We ran r²SCAN on LaCa2S3 (P-3m1) and found that its average volume per atom is 23.9 Å^3/atom.
We ran SevenNet-l3i5 (machine-learned potential) on Zn6HfMg2 (P6/mmm) and found that its average volume per atom is 17.0 Å^3/atom.
We ran r²SCAN on ordered Ba0.5Sr0.5As (P-6m2) and found that its average volume per atom is 33.9 Å^3/atom.
When Ba3STe2 (I4/mmm) is calculated with PET-MAD-S 1.6 (machine-learned potential), the average volume per atom is 40.1 Å^3/atom.
Measurements on AgInTe2 (I-42d) find a volume of 33.02 Å³/atom (diffraction). We ran r²SCAN on silver indium telluride (P-4m2) and found that its average volume per atom is 34.0 Å^3/atom.
We ran PET-OMAD-S (machine-learned potential) on Cs4SSe (R-3m) and found that its average volume per atom is 44.9 Å^3/atom.
We ran vdW-DF2 on NiCoGeSi3 (R3m) and found that its average volume per atom is 14.8 Å^3/atom.
We ran PET-OMat-S (machine-learned potential) on Al3P2As (P3m1) (ε_biax = +2.25% in the (0001) plane) and found that its average volume per atom is 22.5 Å^3/atom.
We ran HSE on Ba2MgInAl6 (C222) and found that its average volume per atom is 24.9 Å^3/atom.
We ran r²SCAN on CaSiTeO6 (P-6c2) and found that its average volume per atom is 11.9 Å^3/atom.
We ran PET-OMat-S (machine-learned potential) on AgCu3Ga2 (P3m1) and found that its average volume per atom is 14.5 Å^3/atom.
In the lab, ZnSiO3 (C2/c) shows a volume of 11.05 Å³/atom (diffraction). When zinc metasilicate (Amm2) is calculated with GGA-PBEsol, the average volume per atom is 13.0 Å^3/atom.
When CoMn (P-6m2) is calculated with MEAM (force field), the average volume per atom is 11.5 Å^3/atom.
When Ta3Ge2Si4 (C222) is calculated with SevenNet-l3i5 (machine-learned potential), the average volume per atom is 15.3 Å^3/atom.
When Ga4Ba2Te3Se5 (Pm) is calculated with BEEF-vdW, the average volume per atom is 33.3 Å^3/atom.
We ran PET-MAD-S 1.6 (machine-learned potential) on Tl2KRbBr2Cl2 (P2/m) and found that its average volume per atom is 36.1 Å^3/atom.
We ran GGA-PBEsol on Co3TaTi4 (P4/mmm) and found that its average volume per atom is 13.7 Å^3/atom.
When cadmium gallate (P-42m) (ε_biax = -1.2% in the (001) plane) is calculated with r2SCAN+D4, the average volume per atom is 13.7 Å^3/atom.
We ran HSE on strontium aluminum niobate (Fm-3m) and found that its average volume per atom is 11.7 Å^3/atom.
Experiment gives Bi2O2Se (I4/mmm) a volume of 18.49 Å³/atom (diffraction). When bismuth oxyselenide (I4/mmm) is calculated with r²SCAN, the average volume per atom is 18.6 Å^3/atom.
We ran PET-MAD-S 1.6+D3(BJ) (machine-learned potential) on ordered GaSb0.625As0.375 (I-4m2) and found that its average volume per atom is 26.1 Å^3/atom.
Experimentally, unstrained PbO (P4/nmm) has a volume of 19.88 Å³/atom (300 K, diffraction). We ran optB88-vdW on alpha-lead(II) oxide (ε_biax = +1.5% in the (110) plane) and found that its average volume per atom is 21.2 Å^3/atom.
We ran rev-vdW-DF2 on Lu2CuAl3 (Cm) and found that its average volume per atom is 19.1 Å^3/atom.
When SnHgSe (P3m1) is calculated with HSE, the average volume per atom is 29.9 Å^3/atom.
When YScIn2N4 (Cmmm) is calculated with r²SCAN, the average volume per atom is 12.8 Å^3/atom.
We ran N12 on Ta3Nb5Au2 (Amm2) (at 4 GPa) and found that its average volume per atom is 17.1 Å^3/atom.
When MoAl4 (I4/m) is calculated with HSE, the average volume per atom is 15.1 Å^3/atom.
We ran r2SCAN+rVV10+SOC on ZnHg2MgTe4 (R3m) and found that its average volume per atom is 32.6 Å^3/atom.
We ran PET-OMAD-S+D3(BJ) (machine-learned potential) on GaBrI2 (C2/m) (P = 1.5 GPa) and found that its average volume per atom is 32.5 Å^3/atom.
We ran HSE on Pt5SiP (P4/mmm) and found that its average volume per atom is 14.8 Å^3/atom.
We ran GGA-PBEsol on Ga3RuFe2 (P4/mmm) and found that its average volume per atom is 12.3 Å^3/atom.
Measurements on V2O5 (Pmmn) at ambient pressure find a volume of 12.80 Å³/atom (292 K, diffraction). We ran SevenNet-0 (machine-learned potential) on vanadium pentoxide (P-1) (P = 12 GPa) and found that its average volume per atom is 11.4 Å^3/atom.